{"formula": "Al2 Ni3 Zn1", "sg": "#123", "xc": "MACE-MPA-0 (machine-learned potential)", "V/N [Å3/atom]": 12.1}
{"formula": "Cu1 Y3 Zn2", "sg": "#164", "xc": "PET-OMAD-S (machine-learned potential)", "V/N [Å3/atom]": 21.3}
{"formula": "Br2 Cl1 I1 Li4", "sg": "#82", "xc": "DFT (LDA)", "V/N [Å3/atom]": 23.9}
{"formula": "Ge1 Mg2 Sb4 Si1", "sg": "#82", "xc": "TM", "V/N [Å3/atom]": 30.2}
{"formula": "Lu2 Mo1 W1", "sg": "#99", "xc": "DFT-PBEsol", "V/N [Å3/atom]": 20.7}
{"formula": "MoAs2", "sg": "Fd-3m", "xc": "DFT-PBEsol", "V/N [Å3/atom]": 51.5, "measured": "MoAs2 (C2): volume 16.77 Å³/atom (diffraction)"}
{"formula": "Sc2NiIn", "sg": "P4/mmm", "xc": "MS0", "V/N [Å3/atom]": 19.0}
{"formula": "BaSrHf2O6", "sg": "R3", "xc": "DFT-PBEsol", "V/N [Å3/atom]": 15.1}